Calculated properties

When Ca3PCl3 (Pm-3m) is calculated with GGA-PBEsol, the volume per atom is 25.4 A^3/atom. As measured, it has a volume of 26.22 Å³/atom (diffraction).
We ran EAM (force field) on fcc Ag and found that its volume per atom is 17.1 A^3/atom. Measurements on Ag (Fm-3m) find a volume of 16.87 Å³/atom (diffraction).
We ran r²SCAN+rVV10 on Pd3TeSe5 (P3m1) and found that its volume per atom is 20.6 A^3/atom.
We ran GGA-PBE on V6Pd7Zn8Al8 (Fm-3m) and found that its volume per atom is 15.3 A^3/atom.
When Mg2AgZn (Fm-3m) is calculated with GGA-PBE, the volume per atom is 18.3 A^3/atom.
When Pb3Ti2SnO9 (P4mm) ((001) in-plane biaxial strain of +0.75%) is calculated with GGA-PBEsol, the volume per atom is 12.9 A^3/atom.
When ordered In0.25Ga0.25Al0.5As0.5Sb0.5 (Pm) ((001) in-plane biaxial strain of +2.4%) is calculated with r²SCAN, the volume per atom is 28.4 A^3/atom.
We ran GGA-PBE on CaZnO2 (P3m1) (under 0.5 GPa pressure) and found that its volume per atom is 15.0 A^3/atom.
When Sc2ZrNbAg4 (Pmm2) is calculated with GGA-PBEsol, the volume per atom is 18.4 A^3/atom.
When WO3 (Pm-3m) ((001) in-plane biaxial strain of +0.75%) is calculated with BLYP, the volume per atom is 14.7 A^3/atom. In the lab, unstrained WO3 (P21/c) shows a volume of 13.22 Å³/atom (diffraction).
We ran PET-OMAD-S (machine-learned potential) on B2 IrAl (Pm-3m) (under 2.5 GPa pressure) and found that its volume per atom is 13.2 A^3/atom.
We ran SCAN on La2ScAlO6 (R-3) ((0001) in-plane biaxial strain of -0.8%) and found that its volume per atom is 11.9 A^3/atom.